Calculated properties

With PET-OMat-S+D3(BJ) (machine-learned potential), we obtain for Au1 Ga1 Te2 (P1) (biaxially strained by +0.5% in the (001) plane) (remark: without LO-TO splitting) a highest optical phonon frequency at Γ of 235 cm⁻¹. Calculations on Cu1 La2 Ni2 (Immm) with DFT-PBEsol (remark: without LO-TO splitting) yield a highest optical phonon frequency at Γ of 205 cm⁻¹. Calculations on Ag1 Pt1 Zr1 (I4mm) with DFT-r2SCAN (remark: without LO-TO splitting) yield a highest optical phonon frequency at Γ of 207 cm⁻¹. Calculations on Pb3 S2 Se2 Sn1 (Cmmm) (pressurized to 4 GPa) with DFT-PBEsol (remark: without LO-TO splitting) yield a highest optical phonon frequency at Γ of 234 cm⁻¹. Calculations on Al1 Nb1 Pd2 (P4/mmm) (pressurized to 8 GPa) with DFT (LDA) (remark: without LO-TO splitting) yield a highest optical phonon frequency at Γ of 348 cm⁻¹. Calculations on B3 zinc(II) oxide with vdW-DF2 (remark: without LO-TO splitting) yield a highest optical phonon frequency at Γ of 343 cm⁻¹. As measured, ZnO (P63mc) has a highest zone-centre phonon of 551.7 cm⁻¹ (single crystal, 10 K, inelastic neutron scattering). With rVV10, we obtain for S1 Te1 V1 (R-3m) (remark: without LO-TO splitting) a highest optical phonon frequency at Γ of 306 cm⁻¹. With Stillinger-Weber (force field), we obtain for zinc(II) sulfide (P3m1) (biaxially strained by +1% in the (10-10) plane) (remark: without LO-TO splitting) a highest optical phonon frequency at Γ of 471 cm⁻¹. When unstrained ZnS (F-43m) is measured, the highest zone-centre phonon is 278 cm⁻¹ (at 16 K, by Raman scattering). Calculations on Al4 As2 P1 Sb1 (R3m) (pressurized to 1.5 GPa) with DFT-r2SCAN (remark: without LO-TO splitting) yield a highest optical phonon frequency at Γ of 442 cm⁻¹. Calculations on CuSnS3 (R-3) (-2.25% uniaxial strain along [0001]) with r2SCAN+D3(BJ) (remark: without LO-TO splitting) yield a highest optical phonon frequency at Γ of 351 cm⁻¹. With DFT-PBEsol, we obtain for Ba5 Se4 Te1 (Immm) (remark: without LO-TO splitting) a highest optical phonon frequency at Γ of 147 cm⁻¹. With MACE-MPA-0+D3(BJ) (machine-learned potential), we obtain for Nb1 O6 Rb2 Ta1 (Amm2) (remark: without LO-TO splitting) a highest optical phonon frequency at Γ of 807 cm⁻¹. Calculations on Hg1 S1 Se1 Zn1 (Cc) ([010] axis strained by +2.4%, remaining dimensions unchanged) with DFT-r2SCAN (remark: without LO-TO splitting) yield a highest optical phonon frequency at Γ of 293 cm⁻¹. With DFT-r2SCAN, we obtain for Be1 Os1 Pb1 (I4mm) (remark: without LO-TO splitting) a highest optical phonon frequency at Γ of 471 cm⁻¹. With DFT-r2SCAN, we obtain for Co1 Ir1 La1 V2 (Cmcm) (constrained to the LaTi2CoIr lattice) (remark: without LO-TO splitting) a highest optical phonon frequency at Γ of 304 cm⁻¹. Calculations on elemental nitrogen (C2221) (pressurized to 2 GPa) with MACE-MPA-0+D3(BJ) (machine-learned potential) (remark: without LO-TO splitting) yield a highest optical phonon frequency at Γ of 2439 cm⁻¹. In the lab, N2 (Pa-3) at ambient pressure shows a highest zone-centre phonon of 2328 cm⁻¹ (Raman). Calculations on CsPbBr3 (R-3c) (-3% biaxial strain in the (0001) plane) with DFT-PBEsol (remark: without LO-TO splitting) yield a highest optical phonon frequency at Γ of 164 cm⁻¹. Calculations on Ta4CuIrAl4 (Amm2) with PET-OMat-S (machine-learned potential) (remark: without LO-TO splitting) yield a highest optical phonon frequency at Γ of 340 cm⁻¹. Calculations on PdRhIn2 (Fm-3m) with PET-OMAD-S (machine-learned potential) (remark: without LO-TO splitting) yield a highest optical phonon frequency at Γ of 161 cm⁻¹. With PBEsol+U, we obtain for EuSi2 (P6/mmm) (remark: not the ground state; doubtful: differences from other cells or methods may come from unequal k-meshes, smearings or other settings; without LO-TO splitting) a highest optical phonon frequency at Γ of 427 cm⁻¹. Calculations on As4 Ca3 Cd2 Cu2 (P-3m1) ((11-20) biaxial strain, ε∥ = -2.25%, ε⊥ = 0) with PET-MAD-S 1.6+D3(BJ) (machine-learned potential) (remark: without LO-TO splitting) yield a highest optical phonon frequency at Γ of 249 cm⁻¹. With MACE-MPA-0 (machine-learned potential), we obtain for Cu1 Hf1 Pd1 Pt1 (I-4m2) ((001) biaxial strain, ε∥ = +2.4%, ε⊥ = 0) (remark: without LO-TO splitting) a highest optical phonon frequency at Γ of 147 cm⁻¹. With DFT-HSE06, we obtain for Ba2PdCu (R3m) (remark: without LO-TO splitting) a highest optical phonon frequency at Γ of 145 cm⁻¹. With DFT-PBEsol, we obtain for pyrite-type platinum diantimonide (remark: without LO-TO splitting) a highest optical phonon frequency at Γ of 193 cm⁻¹. In experiments on it, the highest zone-centre phonon is 202 cm⁻¹ (single crystal, 295 K, far-infrared reflectivity).